Simulation summary

r2SCAN gives Mo4Nb5 in I4/mmm a volume per atom of 16.8 Å³/atom.
PET-MAD-S 1.6 (machine-learned potential) gives V4TiTa3Si4 in I4mm a volume per atom of 14.4 Å³/atom.
r2SCAN gives Ta2NbWC3 in R3m a volume per atom of 12.0 Å³/atom.
SevenNet-l3i5 (machine-learned potential) gives AuCuEuGe2 in F222 a volume per atom of 19.8 Å³/atom.
PBEsol gives Ge2Te2S in Cmc2_1 a volume per atom of 24.8 Å³/atom.
Measurements on LiVSi2O6 (C2/c) find a volume of 10.33 Å³/atom (293 K, diffraction). PBEsol gives LiVSi2O6 in C2/c a volume per atom of 10.3 Å³/atom.
r2SCAN gives InAg2 in Pnma a volume per atom of 18.9 Å³/atom.
MACE-MPA-0 (machine-learned potential) gives MoTa3Hf4Ge4 in Pm a volume per atom of 17.8 Å³/atom.
PBEsol gives Mn2Sc2SiGe in Pmn2_1 (remark: not the ground state) a volume per atom of 15.2 Å³/atom.
MACE-MPA-0 (machine-learned potential) predicts that CdZnMg2S3Se in Amm2 has a volume per atom of 24.1 Å³/atom.
PET-MAD-S 1.6 (machine-learned potential) predicts that InPt2Y in P2_1/m has a volume per atom of 20.2 Å³/atom.
HSE06 predicts that BaPtO3 (barium platinate) in P6_3mc has a volume per atom of 15.7 Å³/atom.